Calculated properties

With GW (G₀W₀@r2SCAN), we obtain for CuGaSeTe (I212121) a calculated band-gap energy of 0.86 eV. Experimentally, CuGaSeTe (I-42d) has a band gap of 1.4 eV (film, optical transmittance and reflectance). With optPBE-vdW, we obtain for Sc4Pt2CuCd intermetallic (No. 12) a calculated band-gap energy of 0.00 eV. Calculations on Ca3InN3 (Cmcm) with HISS yield a calculated band-gap energy of 1.44 eV. With HISS, we obtain for the (110) face of Sr3Mg2Al4 intermetallic (No. 12) (8.8 Å film) a calculated band-gap energy of 0.00 eV. Calculations on Al3Ga3S6SeTe2 (No. 8) with DFT-HSE06 yield a calculated band-gap energy of 1.16 eV. With DFT-HSE06, we obtain for the (100) face of BeAg2SnSe4 (beryllium silver tin selenide) (No. 82) (11.8 Å film) a calculated band-gap energy of 0.00 eV. With DFT-HSE06, we obtain for the (001) face of Zr3Zn2O (zirconium zinc oxide) (No. 213) (7.2 Å film) a calculated band-gap energy of 0.00 eV. Calculations on a (100) film of CaMn2NP (about 7 Å thick (on the ordered crystal's own axes), with Fe for the outermost Mn) with DFT-PBEsol yield a calculated band-gap energy of 0.00 eV. With HSE12, we obtain for Nb2Au intermetallic (No. 69) a calculated band-gap energy of 0.00 eV. With GW (G₀W₀@r2SCAN), we obtain for Al5Ga4InP4Sb6 (No. 8) a calculated band-gap energy of 0.76 eV. Calculations on the (11-20) face of Co2NiCu3 intermetallic (No. 156) (7.4 Å film) with DFT-HSE06 yield a calculated band-gap energy of 0.00 eV. Calculations on Rb2PdH2 (rubidium palladium hydride) (No. 139) with GW (G₀W₀@r2SCAN) yield a calculated band-gap energy of 1.99 eV. With DFT-HSE06, we obtain for Ba5P4 (barium phosphide) (No. 64) a calculated band-gap energy of 1.60 eV. Calculations on a two-dimensional structure of Se2Te6TiZr3 (No. 10) (2 layers) with HSE06+D3(BJ) yield a calculated band-gap energy of 0.00 eV. Calculations on the (001) surface of CaMg4Au2 (P42/mnm) (8.9 Å film) with DFT-HSE06 yield a calculated band-gap energy of 0.00 eV. With evGW0@PBEsol, we obtain for Rb4CuAu3O8 (rubidium copper gold oxide) (No. 8) a calculated band-gap energy of 3.53 eV. Calculations on the (100) face of ScHf2Si2 (scandium hafnium silicide) (No. 127) (3.5 Å film) with HSE03+SOC yield a calculated band-gap energy of 0.00 eV. With GW (G₀W₀@HSE06), we obtain for YRhTe (yttrium rhodium telluride) (No. 216) a calculated band-gap energy of 0.82 eV. With r2SCAN+rVV10, we obtain for MoCo4 (C2/m) a calculated band-gap energy of 0.00 eV. Calculations on the (11-20) surface of YSeF (P63/mmc) (5.9 Å film) with HISS yield a calculated band-gap energy of 3.55 eV. Calculations on the (010) surface of TlHgCl3 (Pnma) (6.4 Å film) with DFT-PBEsol yield a calculated band-gap energy of 3.09 eV. Experimentally, bulk TlHgCl3 (Pnma) has a band gap of 2.74 eV (single crystal, 292 K, optical absorption edge). Calculations on SrMgHfZrSb4 (P-1) with DFT-HSE06 yield a calculated band-gap energy of 0.00 eV. Calculations on In2Ir2O7 (indium iridium oxide) (No. 227) with DFT-HSE06 yield a calculated band-gap energy of 0.00 eV. With optB86b-vdW, we obtain for the (001) face of TiSi2-type Al2Ru (8.8 Å film) a calculated band-gap energy of 0.00 eV. In experiments on bulk Al2Ru (Fddd), the band gap is 0.3 eV (polycrystal, 95% dense, Arrhenius fit of resistivity above 500 K).